TlScIn2F6 (R-3) by r²SCAN -> average volume per atom 18.7 Å³ per atom
monoclinic C<sub>16</sub>H<sub>16</sub>Se<sub>4</sub> (No. 14) by r2SCAN+rVV10 -> average volume per atom 11.3 Å³ per atom
monoclinic Li<sub>4</sub>ZnReO<sub>6</sub> (No. 5) by r²SCAN -> average volume per atom 9.0 Å³ per atom
trigonal CoPd<sub>3</sub>In<sub>2</sub>Se<sub>6</sub> (No. 164) by r²SCAN -> average volume per atom 20.5 Å³ per atom
tetragonal Cs<sub>5</sub>AgO<sub>2</sub>Se (No. 123) by r2SCAN+rVV10 -> average volume per atom 36.6 Å³ per atom
Ba6Sr5Mg (Immm) by r²SCAN -> average volume per atom 58.1 Å³ per atom
monoclinic Sc<sub>6</sub>C<sub>2</sub>NS<sub>3</sub> (No. 12) by r²SCAN -> average volume per atom 14.9 Å³ per atom
trigonal TaMo<sub>2</sub>Te<sub>2</sub>Se<sub>4</sub> (No. 156) by r2SCAN+rVV10 -> average volume per atom 23.2 Å³ per atom
orthorhombic Mg<sub>2</sub>In (No. 59) by r²SCAN -> average volume per atom 22.7 Å³ per atom
tetragonal Pt<sub>4</sub>AuZn (No. 123) by r²SCAN -> average volume per atom 15.3 Å³ per atom
CaAu3 (P63/mmc) by r²SCAN -> average volume per atom 19.8 Å³ per atom
Ra2LaWO6 (R-3m) by r2SCAN+U -> average volume per atom 16.6 Å³ per atom
rhombohedral AcAg(SeO<sub>3</sub>)<sub>2</sub> (No. 148) by r²SCAN -> average volume per atom 16.5 Å³ per atom
MoSBr3 (C2/c) by r2SCAN+U+rVV10 -> average volume per atom 27.1 Å³ per atom
C9H11AlO2S (P-1) by r2SCAN+rVV10 -> average volume per atom 10.3 Å³ per atom; vs expt.: volume 11.04 Å³/atom (163 K, diffraction)
triclinic TiPN<sub>3</sub> (No. 2) by r²SCAN -> average volume per atom 9.8 Å³ per atom